Calculated properties

r²SCAN predicts that Hf6ON2 (space group P-31m, #162) has a r2SCAN plasma frequency of 2.66 eV, a r2SCAN square-wire resistivity ρ (w = 8 nm, T = 300 K) of 127.8 μΩ cm, an electrical resistivity due to phonon scattering at 77 K, calculated with Ziman's formula and the r2SCAN functional of 15.85 μΩ cm, a r2SCAN Drude scattering time τ at room temperature of 6.3 fs, a temperature coefficient of resistivity (TCR) due to electron-phonon scattering at room temperature, calculated with r2SCAN of 0.392 % per K and a maximum-to-minimum directional resistivity ratio from the r²SCAN functional of 1.03.

HSE predicts that AlNaP2S6 (space group Fdd2, #43) has a calculated direct band gap of 3.78 eV.

r2SCAN+rVV10 predicts that Ca3As2O8 (space group P2_1/c, #14) has a heat of formation of -2.50 eV/atom. In experiments on Ca3As2O8 (R3c), the formation enthalpy is -3298.7 kJ/mol, or -2.6299 eV/atom (single crystal, 298 K).

r²SCAN gives the (101) surface of Ca2Ag5 (space group Ibam) a vacuum work function of 3.37 eV.

r²SCAN gives Pt5Mn3 (space group Cmmm, #65) a ρ of 15.94 g/cm3, an E_compound − E_competing phases of -4 meV/atom, an atomisation energy per atom of 5.40 eV/atom and a total density of states (TDOS) at E_F of 0.43 per eV per atom.

r2SCANh gives Ta6SrO16 (space group Amm2, #38) an electronic dielectric constant of 4.67, a lowest zone-centre optical mode frequency of -44 cm⁻¹ and a highest zone-centre phonon wavenumber with the longitudinal-optical (LO) correction of 974 cm⁻¹.

HSE gives wurtzite-stannite MgCu2SiSe4 a calculated direct band gap of 2.11 eV.

HSE gives BaSb2O6 (space group Cmcm, #63) a calculated direct band gap of 3.40 eV and a calculated band gap in the presence of spin-orbit coupling of 3.40 eV.

r²SCAN predicts that W3Nb5(103) surface (space group P4/mmm, #123) has a vacuum work function of 4.40 eV.

GGA-PBEsol gives Bi2La3Se (space group P-3m1, #164) a modulus of elasticity in shear of 32 GPa and an elastic modulus (E) of 81 GPa.

r²SCAN gives Sc3ZnGa3 (space group C2/m) a heat of formation of -0.63 eV/atom.

PBEsol, with HSE06's band energies gives 2H-SnS2 (space group P-3m1) an acoustic-mode share of the resistance to electron transport, to the nearest 5 percent of 15 %, a τ_m (electrons) of 14 fs, an electron mobility along the highest-mobility axis (full matrix elements) of 63 cm² V⁻¹ s⁻¹, an absolute value of the Seebeck coefficient S at n = 10¹⁸ cm⁻³ (n-type, same model) of 510 μV K⁻¹, a DOS effective mass m*_d of electrons with HSE06 band energies of 1.76 m0 and an electron mobility perpendicular to the c axis of 63 cm² V⁻¹ s⁻¹.

HSE predicts that TbMnO3 (space group Pnma) (remark: 4f levels left out) has a calculated band gap of 2.71 eV. When it is measured, the smallest direct gap is 1.7 eV (single crystal, 295 K, ellipsometry).

r2SCAN+rVV10 predicts that ordered PbSe0.5S0.5 (space group R-3m, #166) has a ρ of 7.91 g/cm3, an E_compound − E_competing phases of 4 meV/atom and an atomisation energy per atom of 3.66 eV/atom.

isotropic Eliashberg theory in r2SCAN gives Hf2SiAs3 (space group P-4m2) a T_c (iso. Eliashberg, r2SCAN) of 0.7 K.

r2SCAN+U gives MnZnAg2O4(31-1) surface (space group P2/m, #10) a surface formation energy of 1.11 J m-2.

Boltzmann equation in r2SCAN+rVV10 predicts that In2SrAs2 (space group P6_3/mmc, #194) has a r2SCAN+vdW average phonon linewidth-to-frequency ratio at room temperature of 0.9 %.

r²SCAN predicts that Lu2AsTe (space group R-3m) has a B_0 of 77 GPa.

r²SCAN gives LaHfN2 (space group R-3m) a ρ of 10.02 g/cm3, an E_compound − E_competing phases of -10 meV/atom, an atomisation energy per atom of 6.74 eV/atom and a total density of states (TDOS) at E_F of 0.27 per eV per atom.

r2SCAN+rVV10 gives Hg2ZnTe3 (space group Cc) a lattice thermal conductivity along the a axis at room temperature from the Boltzmann transport equation with r2SCAN of 0.59 W/m-K, a κ_ph(300 K) parallel to b from the Peierls–Boltzmann equation at the r²SCAN level of 0.47 W/m-K, a c-axis lattice thermal conductivity at room temperature from the Boltzmann transport equation with r2SCAN of 0.62 W/m-K, a cutoff MFP giving half of the total lattice thermal conductivity at room temperature by the BTE with the r2SCAN meta-GGA of 32.0 nm, a Tr(κ_L)/3 of the isotopically pure material at room temperature (BTE, r2SCAN functional) of 0.57 W/m-K and a four-phonon scattering fraction for heat-carrying modes at room temperature from the Boltzmann transport equation with r2SCAN of 32.8 %.

r²SCAN gives Mn6Ga2C (space group Fm-3m) a r2SCAN full-QHA average linear CTE at room temperature of 13.3 10⁻⁶/K and a degree of cancellation of the positive thermal expansivity contribution by negative-γ phonon modes at room temperature (r2SCAN meta-GGA) of 0.00 %.

r²SCAN gives orthorhombic MgSiN2 an ion-clamped dielectric constant (r²SCAN) of 4.07.

r²SCAN predicts that NiAg2O2 (space group C2/m, #12) has a volume of 11.9 A^3/atom. When it is measured, the volume is 11.82 Å³/atom (diffraction).

r2SCAN+rVV10 predicts that PbBi6O12 (space group R-3) (remark: the magnetic order is undecided) has a highest magnetic moment on any atom of 0.15 Bohr magnetons, a μ_0M_s of 0.08 T, a modulus of the electron spin polarization P(E_F) of 57 % and an energy by which FM order is favored over the best competing order of 2 meV per magnetic atom.